Benchmark for Sc2MgGa2 (P4/mbm)

### Volume
| source | value | notes |
|---|---|---|
| PBEsol | 19.4 Å³/atom | calculated |
| PBE | 20.14 Å³/atom | calculated |
| MACE-MPA-0 (machine-learned potential) | 20.14 Å³/atom | calculated |
| SCAN | 19.72 Å³/atom | calculated |
| r2SCAN | 19.89 Å³/atom | calculated |
| measured | 20.07 Å³/atom | 293 K, diffraction |

### Lattice constant a
| source | value | notes |
|---|---|---|
| PBEsol | 7.185 Å | calculated |
| r2SCAN | 7.19 Å | calculated |
| measured | 7.158 Å | 293 K, diffraction |

### Lattice constant c
| source | value | notes |
|---|---|---|
| PBEsol | 3.726 Å | calculated |
| r2SCAN | 3.843 Å | calculated |
| measured | 3.917 Å | 293 K, diffraction |